First-principles data

CoSi (F-43m) by DFT (LDA) -> electronic DOS in a window of about ±0.2 eV centered on the Fermi energy 0.491 states/eV per atom
L10 CuAu (P4/mmm) by DFT (PBE) (remark: doubtful) -> average Fermi velocity 9.115 10⁵ m/s
MnSnNP (P3m1) by MACE-MPA-0 (machine-learned potential) (remark: without LO-TO splitting) -> ω_max(Γ) 454 cm-1
Cd3SSe2 (I-4m2) by revPBE+D3(BJ) -> C33 60.67 GPa, C44 17.08 GPa, Hill-averaged Poisson ratio 0.396, polycrystalline longitudinal sound velocity 3.616 km s⁻¹, speed of sound (shear waves, polycrystal) 1.501 km s⁻¹, elastic Debye temperature θD 167.3 K
NbWAl10 (R-3) by DFT (r2SCAN) -> volume 15.5 Å³ per atom
ordered Sc0.625Al0.375N (P-6m2) by DFT (r2SCAN) -> electron band mass 0.61 m0
TiO2 (P3121) by SevenNet-0 (machine-learned potential) -> volume 20.1 Å³ per atom [experimental value: TiO2 (P42/mnm): volume = 10.39 Å³/atom (300 K, diffraction)]
Ag3Pt (Pm-3m), lattice fixed to that of Ag3In by DFT (PBE) (remark: doubtful) -> electronic DOS in a window of about ±0.2 eV centered on the Fermi energy 0.288 states/eV per atom